Computed values

At the DFT (PBEsol) level, orthorhombic Cs3RbGe2Cl6Br2 (No. 38) shows a volume per atom of 33.4 Å³/atom. According to rVV10, trigonal Nb2CSTe (No. 156) has a volume per atom of 18.2 Å³/atom. At the SevenNet-l3i5 (machine-learned potential) level, orthorhombic Ru2NiPtAl4 (No. 65) shows a volume per atom of 13.4 Å³/atom. According to MACE-MPA-0 (machine-learned potential), orthorhombic BaZn2Si2O7 (No. 63) has a volume per atom of 14.6 Å³/atom. Experiment gives BaZn2Si2O7 (Cmc21) a volume of 13.93 Å³/atom (diffraction). According to DFT (PBEsol), tetragonal Ru2Ge3 has a volume per atom of 15.0 Å³/atom. Experimentally, Ru2Ge3 (P-4c2) has a volume of 14.76 Å³/atom (diffraction). At the HSE06+D3 level, monoclinic Hf2SnS5Se (No. 8) shows a volume per atom of 23.7 Å³/atom. At the SevenNet-0 (machine-learned potential) level, tetragonal FeCo4Al5 (No. 123) shows a volume per atom of 11.7 Å³/atom. According to SevenNet-l3i5 (machine-learned potential), rhombohedral YNi2CuGa4 (No. 166) has a volume per atom of 15.5 Å³/atom. According to rVV10, monoclinic ZrBrCl (No. 11) has a volume per atom of 24.4 Å³/atom. At the PET-MAD-S 1.6 (machine-learned potential) level, Pt (P63/mmc) shows a volume per atom of 15.5 Å³/atom. Experiment gives Pt (Fm-3m) a volume of 15.08 Å³/atom (diffraction). At the HSE06 hybrid DFT level, tetragonal Sr2RhAgN (No. 123) shows a volume per atom of 22.4 Å³/atom. At the PET-OMat-S (machine-learned potential) level, hexagonal YPtSn (No. 189) shows a volume per atom of 22.0 Å³/atom.